crystal & space group & functional & calculated band gap [eV] & measured \\
\hline
MgCo2Ge2 & I4/mmm & r2SCAN & 0.00 & - \\
MgS & P3m1 & HSE06 & 4.16 & - \\
LiBaP & P-6m2 & HSE06 & 1.36 & - \\
Mg2TaN3 & Cc & HSE06 & 2.20 & - \\
Ba3GeO & P63/m & HSE06 & 1.13 & Ba3GeO (Pnma): optical gap 0.58 eV (at an unstated temperature, by diffuse reflectance, on a polycrystal) \\
Ti3TaC4 & Pm-3m & r2SCAN & 0.00 & - \\
BeTiO3 & Pmc21 & DD-r²SCANH & 5.81 & - \\
Rb2Ge2O5 & R-3c & HSE06 & 4.96 & - \\
CsLiCrO4 & F-43m & HSE06 & 4.37 & - \\
Cs2O2 & Immm & r²SCAN+rVV10 & 2.09 & - \\
AgAu & P-6m2 & r2SCAN & 0.00 & - \\
KNO2 & Imm2 & GW (G₀W₀@r²SCAN) & 7.41 & - \\